Calculations on Fe (Fm-3m) (at 5 GPa) with PET-OMAD-S (machine-learned potential) yield an average volume per atom of 10 Å³/atom. Measurements on Fe (Fm-3m) at ambient pressure find a volume of 11.58 Å³/atom (diffraction).
Calculations on VCu (P4/nmm) (at 16 GPa) with r2SCAN meta-GGA yield a density of states N(E) averaged over approximately EF ± 0.2 eV of 1.068 states/eV per atom and an average band velocity magnitude at EF of 2.541 10⁵ m/s.
Calculations on InAlSe₃ (No. 9) with DFT (PBEsol) yield a formation energy from the elements of -0.6 eV atom⁻¹.
Calculations on NiSe2 (P-3m1) (+2.4% biaxial strain in the (0001) plane, other dimensions held) with DFT-LDA yield a density of states N(E) averaged over approximately EF ± 0.2 eV of 0.488 states/eV per atom and an average band velocity magnitude at EF of 4.795 10⁵ m/s.
With DFT (PBEsol), we obtain for GaAlP2 (P-4m2) (+1.5% uniaxial strain along [100]) an average volume per atom of 20 Å³/atom.
With PET-OMat-S (machine-learned potential), we obtain for TiPd₆In (No. 123) a C44 of 79.27 GPa, a ν_VRH of 0.328, a longitudinal sound velocity vl (polycrystalline) of 4.708 km/s, a polycrystalline shear wave velocity of 2.382 km/s and a θD from elastic constants of 317.1 K.
Calculations on GaAl₃N₃Sb (No. 38) with r2SCAN meta-GGA yield a density of 4.641 g cm⁻³, a mean nearest-neighbor separation of 2.030 angstrom, a lattice constant a of 3.227 angstrom, a b of 7.119 angstrom, a cell length c of 9.795 angstrom and an avg. NN distance at the Sb site (4 neighbors) of 2.485 angstrom.
Calculations on MgGa4As4Se (R3m) (on the lattice of MgAl4As4Se) with GW (G0W0 from r²SCAN) yield a calculated smallest valence-to-conduction band gap at the same k-point of 1.366 eV.
Calculations on SnSiO₄ (No. 65) (+3% (010) biaxial strain) with r2SCAN meta-GGA yield a lattice constant a of 6.442 angstrom, a b of 6.386 angstrom, a cell length c of 3.039 angstrom, a density of 5.600 g cm⁻³, a mean nearest-neighbor separation of 1.879 angstrom and a shortest bond length from Si to its first coordination sphere of 1.808 angstrom.
Calculations on Ti₃Fe (No. 71) with AM05 (remark: doubtful: it includes the strain energy of another functional's geometry) yield a formation energy from the elements of -0.2 eV atom⁻¹.
Calculations on Cd₂Cu₂SiGe (No. 187) with HSE06 hybrid DFT yield a density of states N(E) averaged over approximately EF ± 0.2 eV of 0.316 states/eV per atom, an isotropic shear modulus μ (Hill approximation) of 23.25 GPa, a polycrystalline Young's modulus (Hill) of 63.49 GPa, a C11 of 154.6 GPa, a C12 of 74.04 GPa and a C13 of 48.53 GPa.
Calculations on AgAuIn₂S₄ (No. 82) with revPBE0 yield a calculated smallest valence-to-conduction band gap at the same k-point of 1.650 eV.
Calculations on Pb2GeSn (Pmm2) (at 1.5 GPa) with r²SCAN+rVV10+SOC yield an average volume per atom of 33 Å³/atom.
With SevenNet-0 (machine-learned potential), we obtain for Cu₂IrZn (No. 123) an isotropic shear modulus μ (Hill approximation) of 35.69 GPa, a polycrystalline Young's modulus (Hill) of 99.69 GPa, a C11 of 186.9 GPa, a C12 of 170.9 GPa, a C13 of 135.0 GPa and a C33 of 194.7 GPa.
With HSE06 hybrid DFT, we obtain for fcc Au (-1.5% (111) biaxial strain) a density of states N(E) averaged over approximately EF ± 0.2 eV of 0.232 states/eV per atom, an average band velocity magnitude at EF of 16.41 10⁵ m/s and an average in-plane stress (tensile positive) of -2.779 GPa.
Calculations on MgCdO₂ (No. 59) with r²SCAN+rVV10 (remark: doubtful: it includes the strain energy of another functional's geometry) yield a formation energy from the elements of -2.1 eV atom⁻¹.